C14H18N4O4S2 (P-1): calculated and measured properties

Volume. Calculations give 10.02 Å³/atom with r2SCAN+rVV10. Measurements give 10.50 Å³/atom (129 K, diffraction).